DFT results

compound, space group, case, method, result, expt.
orthorhombic HgBaSe₂, Cmc2₁, -, QSGW with the vertex, bandgap Eg (QSGW + vertex) 3.18 eV; Eg^dir (QSGW + vertex) 3.21 eV, HgBaSe2 (Pmc21): band gap 1.56 eV (optical diffuse reflectance spectroscopy)
triclinic (C₁₆H₁₇ONTe)(C₁₆H₁₇O₂N), P1, (1̄11) surface plane, r2SCAN+D4, specific surface energy 0.09 J m-2, -
CsNaTeOF6, Cmc21, -, r2SCAN, enthalpy of formation -2.38 eV/atom, -
triclinic Nb₆In₅NiO₂₄, P1̄, -, r2SCAN, crystallographic density Dx 6.11 g/cm³; cohesive energy (E_coh) 5.85 eV/atom, -
BaRu4P3, P4/mmm, -, r2SCAN, modulus of rigidity (G) 52 GPa; elastic modulus 136 GPa, -
triclinic In₈BeZn₄CdPbSe₂₀, P1, interstitial Ag (Agᵢ), r2SCAN+rVV10, binding energy Eb of one inserted Ag atom 0.00 eV; effective volume of one added silver atom 33.0 Å^3; Δμ_tot of the cell upon incorporation of a single Ag atom 1 μB, -
Ta3Cr3C, Fd-3m, -, r2SCAN, net spin moment 0.00 μB/atom, -
tetragonal GaOsW₂, P4/nmm, -, r2SCAN, enthalpy of formation 0.03 eV/atom, -